DFT results

1. SrCu$_{2}$O$_{2}$ (No. 141), +2% uniaxial strain along [001]: HSE06 hybrid DFT theoretical E$_{g}$ 3.14 eV [measured: unstrained SrCu2O2 (I41/amd): band gap 3.34 eV (polycrystal, spectroscopic ellipsometry)]
2. C$_{4}$O$_{6}$ (No. 14): HSE06+D3(BJ) theoretical E$_{g}$ 5.05 eV
3. Cs$_{2}$K$_{2}$ZnP$_{2}$ (No. 166): r2SCAN+rVV10 theoretical E$_{g}$ 1.21 eV
4. Ru$_{6}$Ge$_{2}$Si (No. 174): SOGGA theoretical E$_{g}$ 0.00 eV
5. MnCuZn$_{6}$ (No. 123), +2% biaxial strain in the (001) plane, other dimensions held: r2SCAN meta-GGA theoretical E$_{g}$ 0.00 eV
6. CdS (C2): HSE06+D3(BJ) theoretical E$_{g}$ 1.76 eV [measured: CdS (wurtzite, P63mc): band gap 2.41 eV (300 K)]
7. Ga$_{4}$AlBSb$_{6}$ (No. 156): DFT (PBEsol) theoretical E$_{g}$ 0.00 eV
8. Al$_{3}$NPAs (No. 156), -1% uniaxial strain along [1-100]: CAM-B3LYP theoretical E$_{g}$ 2.86 eV